DFT results

crystal, case, functional, volume per atom [Å³/atom], experiment
face-centered cubic platinum, pressurized to 10 GPa, DFT-PBEsol, 14.6, Pt (Fm-3m) at ambient pressure: volume 15.09 Å³/atom (diffraction)